{"compound": "Ni2FeGe", "space_group": "P4/mmm", "system": "-1% (001) biaxial strain", "method": "r²SCAN", "remark": "not the ground state", "magnetization M [μ_B/atom]": 0.79}
{"compound": "CoMgGeO4", "space_group": "Imma", "system": "-0.5% (010) biaxial strain", "method": "HSE06", "magnetization M [μ_B/atom]": 0.00}
{"compound": "AlCuMn2", "space_group": "Pmmm", "system": "[010], [100] shear strain component = +2.25%", "method": "LDA", "magnetization M [μ_B/atom]": 1.10}
{"compound": "Fe5B2P", "space_group": "I4/mcm", "system": "+4.5% biaxial strain in the (001) plane, other dimensions held", "method": "rev-vdW-DF2", "magnetization M [μ_B/atom]": 1.13, "measured": "unstrained Fe5B2P (tetragonal Cr5B3-type, I4/mcm): saturation moment per atom = 1.075 μB (single crystal, magnetisation)"}
{"compound": "VHf2S6", "system": "isolated sheet", "method": "LDA", "magnetization M [μ_B/atom]": 0.11}
{"compound": "CeLaO3", "space_group": "P3m1", "system": "+0.8% (0001) biaxial strain", "method": "PBEsol+D3(BJ)", "magnetization M [μ_B/atom]": 0.20}
{"compound": "Co4Rh", "space_group": "R-3m", "method": "WC", "magnetization M [μ_B/atom]": 1.43}
{"compound": "ZrFeTlF7", "space_group": "Cmcm", "method": "PBE+U", "magnetization M [μ_B/atom]": 0.40}
{"compound": "FeCuSeTe", "space_group": "Pmm2", "system": "-1.6% (001) biaxial strain", "method": "rev-vdW-DF2", "magnetization M [μ_B/atom]": 0.00}
{"compound": "Mn5Pd10In4Sb", "space_group": "R-3m", "method": "PBE", "magnetization M [μ_B/atom]": 1.06}
{"compound": "HgNdMgRb", "space_group": "F-43m", "method": "PBE", "remark": "not the ground state; doubtful: the cells may be in different spin or electronic states, so their differences needn't come from the stated change", "magnetization M [μ_B/atom]": 1.03}
{"compound": "double perovskite FeCrLa2O6", "space_group": "R-3", "system": "-3% axial strain along [0001] at fixed cross-section", "method": "revTPSS", "remark": "not the ground state", "magnetization M [μ_B/atom]": 0.50}
{"compound": "NbMn2Al", "space_group": "Fm-3m", "method": "PBE", "magnetization M [μ_B/atom]": 0.50}
{"compound": "NiCoFeMn", "space_group": "Pmm2", "system": "+1.6% (001) biaxial strain", "method": "r²SCAN+rVV10", "magnetization M [μ_B/atom]": 2.09, "measured": "unstrained NiCoFeMn (fcc, Fm-3m): saturation moment per atom = 0.19 μB (as-cast, not at 0 K)"}
{"compound": "AlCo2Ti", "space_group": "P4/mmm", "method": "PBE", "magnetization M [μ_B/atom]": 0.20, "measured": "AlCo2Ti (Fm-3m): saturation moment per atom = 0.185 μB"}
{"compound": "ReMo2S6", "space_group": "P3m1", "system": "P = 2 GPa", "method": "PBEsol", "remark": "doubtful", "magnetization M [μ_B/atom]": 0.00}
{"compound": "Ni3Co4W", "space_group": "P-4m2", "method": "PBE", "magnetization M [μ_B/atom]": 0.69}
{"compound": "Ni2Au", "space_group": "I4/mmm", "system": "FM", "method": "LAK", "magnetization M [μ_B/atom]": 0.47}
{"compound": "Al2TiLuO6", "space_group": "P4/mmm", "system": "in the LuYAl2O6 lattice", "method": "PBEsol", "magnetization M [μ_B/atom]": 0.10}
{"compound": "NiLa2SiO6", "space_group": "P4/mmm", "method": "PBE", "remark": "not the ground state", "magnetization M [μ_B/atom]": 0.05}
{"compound": "V7SrO12", "space_group": "R-3", "method": "PBE+U", "magnetization M [μ_B/atom]": 0.65}
{"compound": "CsMnAs2Te7", "space_group": "C2", "method": "BLYP", "magnetization M [μ_B/atom]": 0.24}
{"compound": "MnSe", "space_group": "R-3m", "system": "+1.5% (0001) biaxial strain", "method": "r²SCAN", "magnetization M [μ_B/atom]": 0.00}
{"compound": "LiNiVO4", "space_group": "Cmcm", "system": "+5.4% shear strain between [010] and [100]", "method": "PBE+U", "magnetization M [μ_B/atom]": 0.29}
{"compound": "Sn3Mn5", "space_group": "P63/mcm", "method": "PBE", "magnetization M [μ_B/atom]": 1.87, "measured": "Sn3Mn5 (hexagonal NiIn type, P63/mmc): saturation moment per atom = 0.769 μB"}
{"compound": "Nb2Co2FeO8", "space_group": "C2/c", "method": "PBE+U", "magnetization M [μ_B/atom]": 0.77}
{"compound": "CaMnO2", "space_group": "R-3m", "method": "PBE", "remark": "not the ground state", "magnetization M [μ_B/atom]": 1.25}
{"compound": "BaRbFe4As4", "space_group": "Cmmm", "system": "spins ferromagnetic", "method": "LDA", "magnetization M [μ_B/atom]": 0.00}
{"compound": "Co10TiCa", "space_group": "P6/mmm", "method": "r²SCAN", "remark": "doubtful", "magnetization M [μ_B/atom]": 1.29}
{"compound": "Ba2CrMnO6", "space_group": "P-3m1", "system": "+2% biaxial strain in the (0001) plane, other dimensions held", "method": "PBE", "magnetization M [μ_B/atom]": 0.37}
{"compound": "Fe5Y", "space_group": "P6/mmm", "system": "-3% (0001) biaxial strain", "method": "PW91", "magnetization M [μ_B/atom]": 1.40}
{"compound": "CaMgMnO4", "space_group": "Fmm2", "method": "PBEsol", "magnetization M [μ_B/atom]": 0.00}